First-principles data

As measured, unstrained SiC (α, P63mc) has an electron mass of 0.62 m_e (weighted average over directions).
Task: estimate the rev-vdW-DF2 result for SiC (space group P$\bar{6}$m2) (uniaxial strain ε = +2% along [1$\bar{1}$00]).
Answer: effective mass of electrons 0.37 m_0

Task: estimate the PBE result for TaGeSi (space group P3$_{2}$12).
Answer: E$_{f}$ -0.33 eV/atom

Task: estimate the PET-OMat-S (machine-learned potential) result for Zn$_{2}$GeSiN$_{4}$ (space group Pc).
Answer: E$_{f}$ -0.54 eV/atom

Q: What does PBE give for ordered CoGe$_{0.25}$Si$_{0.75}$ (space group R3) (uniaxial strain ε = +2% along [1$\bar{1}$00])?
A: The volume is 11.4 Å^3/atom.

Task: estimate the r2SCAN result for ZrTi3N4 (space group Pm-3m).
Answer: E$_{f}$ -1.90 eV/atom

Task: estimate the MACE-MPA-0 (machine-learned potential) result for Na$_{2}$MgSi$_{2}$O$_{6}$ (space group R$\bar{3}$).
Answer: C$_{44}$ 19.41 GPa, Poisson's ratio ν$_{H}$ in the Hill approximation 0.257, longitudinal acoustic velocity (polycrystalline average) 6.056 km/s, S-wave velocity of the polycrystalline material 3.466 km/s and Debye temperature Θ$_{D}$ from the average sound velocity 494.6 K

Task: estimate the SevenNet-l3i5 (machine-learned potential) result for the Mn-Fe-Pd compound Mn$_{2}$FePd (space group P4/mmm).
Answer: lowest zone-centre optic mode frequency (negative when imaginary) 117.5 1/cm

Q: What does PET-OMAD-S (machine-learned potential) give for In$_{3}$Ga$_{2}$AlP$_{6}$ (indium gallium aluminum phosphide) (space group Cm)?
A: The lowest zone-centre optic mode frequency (negative when imaginary) is 48.51 1/cm.

In the lab, Mo (Im-3m) shows a bulk modulus of 272.5 GPa (bcc).
Task: estimate the SevenNet-l3i5 (machine-learned potential) result for bcc Mo.
Answer: bulk modulus K 272 GPa

Q: What does LDA give for GaAl$_{2}$BP$_{4}$ (space group Pmm2)?
A: The effective mass of electrons is 0.41 m_0.

In experiments on unstrained SrTiO3 (Pm-3m), the band gap is 3.2 eV (powder, photoelectrochemical photocurrent spectrum).
Task: estimate the LDA result for cubic SrTiO3 (space group Pm-3m) (+1% uniaxial strain along [110]).
Answer: calculated bandgap 1.76 eV

In the lab, unstrained NbAs (non-centrosymmetric body-centred tetragonal (NbAs type), I41md) shows a highest zone-centre phonon of 268.2 cm⁻¹ (single crystal, 300 K, polarized micro-Raman).
Task: estimate the PBEsol result for NbAs (space group I41md) (on the lattice of NbP) (remark: without LO-TO splitting).
Answer: maximum zone-center phonon frequency (no LO-TO splitting) 313 1/cm

As measured, unstrained VPd3 (I4/mmm) has a volume of 14.34 Å³/atom (diffraction).
Q: What does PET-OMat-S (machine-learned potential) give for D022 VPd$_{3}$ (biaxially strained by -1.2% in the (001) plane)?
A: The volume is 14.5 Å^3/atom.

Task: estimate the PBEsol result for Sc$_{2}$InGa$_{3}$N$_{6}$ (scandium indium gallium nitride) (space group Pm).
Answer: E$_{f}$ -0.71 eV/atom

Task: estimate the PBE result for a sheet of W2MoS6 (+4.8% uniaxial strain along a shortest lattice vector).
Answer: electron affinity 4.23 eV

Task: estimate the PBEsol result for Ta$_{6}$C$_{5}$ (tantalum carbide) (space group C2/m) (using the Mo$_{6}$C$_{5}$ cell parameters).
Answer: calculated bandgap 0.00 eV